First-principles data

When Zn2Ga3AlO8 (R-3m, rhombohedral) (-1.5% isotropic strain within the (0001) plane) is calculated with HSE06+BSE, the real part of the complex refractive index at 589 nm with excitonic effects is 1.906. When Y3ScC2Se2 (P3m1, trigonal) is calculated with WC, the DOS near EF (about ±0.2 eV) is 0.068 states/eV per atom. We ran MS1 on Ti3VC2Sn2 (P3m1, trigonal) and found that its calculated electronic band gap is 0.00 eV. We ran DFT-r2SCAN on Ti3Pt4 (I4/mmm, tetragonal) (remark: without LO-TO splitting) and found that its top zone-centre optical mode is 277 cm-1. Measurements on HfSe2 (P-3m1) find a density of 7.46 g/cm³. When HfSe2 (P63mc) is calculated with r²SCAN+rVV10, the calculated density is 7.282 g/cm^3, the ⟨dNN⟩ is 2.669 Å, the lattice parameter a is 3.754 Å, the lattice constant c is 12.57 Å and the mean Se-site bond distance (CN = 3) is 2.669 Å. We ran DD-RSH-CAM on Cs2BaCd2Se4 (C2/m, monoclinic) (under uniaxial strain of +3.6% in the [100] direction) and found that its calculated direct band gap is 3.100 eV. We ran DFT-r2SCAN on CrB3 (R-3m, rhombohedral) (lattice fixed to that of WB3) (remark: doubtful: the average over energy may be far from the value at the Fermi level itself, and can even change the other way) and found that its DOS near EF (about ±0.2 eV) is 0.421 states/eV per atom. When InAlPSb (Pmm2, orthorhombic) is calculated with AM05, the mean atomic volume is 27.5 Å³/atom. We ran SCAN+rVV10 on ordered CdS0.5Te0.5 (Pmn21, orthorhombic) (pressure: 0.5 GPa) and found that its calculated direct band gap is 0.701 eV. We ran PET-OMat-S (machine-learned potential) on ordered Cs0.75K0.25H (Cmmm, orthorhombic) and found that its formation energy from the elements is -0.18 eV per atom. We ran DFT (LDA) on TiWSi (P4/nmm, tetragonal) and found that its mean atomic volume is 15.0 Å³/atom. We ran SevenNet-l3i5 (machine-learned potential) on LaCuZnGe2 (I-4m2, tetragonal) and found that its mean atomic volume is 19.2 Å³/atom. When unstrained PdCoO2 (delafossite, R-3m) is measured, the highest zone-centre phonon is 730 cm⁻¹ (single crystal). When delafossite PdCoO2 (under uniaxial strain of +1.5% in the [0001] direction) is calculated with DFT-PBEsol (remark: without LO-TO splitting), the top zone-centre optical mode is 660 cm-1. When In2GaBSb4 (Pmm2) is calculated with DFT-r2SCAN, the formation energy from the elements is 0.05 eV per atom. We ran DFT-PBEsol on Si5C3Ge2 (I-4m2, tetragonal) and found that its lattice parameter a is 3.331 Å, its lattice constant c is 24.87 Å, its calculated density is 3.871 g/cm^3, its ⟨dNN⟩ is 2.045 Å, its d_min(C–first shell) is 1.939 Å and its maximum distance from C to its first-shell neighbors is 1.954 Å. When Mg3Hf2TiIr3Ga3 (Imm2, orthorhombic) ((001) biaxial strain, ε∥ = +3.6%, ε⊥ = 0) is calculated with DFT-PBEsol (remark: doubtful), the mean clamped-ion dielectric constant is 21.93 and the direction-averaged n(0) is 4.683.